Formula; Space group; System; experiment; Theory; Atomic volume [A^3/atom]
C₃₈H₂₂; P2₁/c; pressure: 1 GPa; C38H22 (P21/c) at ambient pressure: volume 10.64 Å³/atom (173 K, diffraction); rVV10; 10
Ca6In2O; Fm-3m; +1% biaxial strain in the (110) plane; -; HSE03; 28
HfAuCuIn; F-43m; -; -; DFT-r2SCAN; 18
NbSeSH; R3m; [11-20] axis strained uniaxially by -1.5%; -; rVV10; 16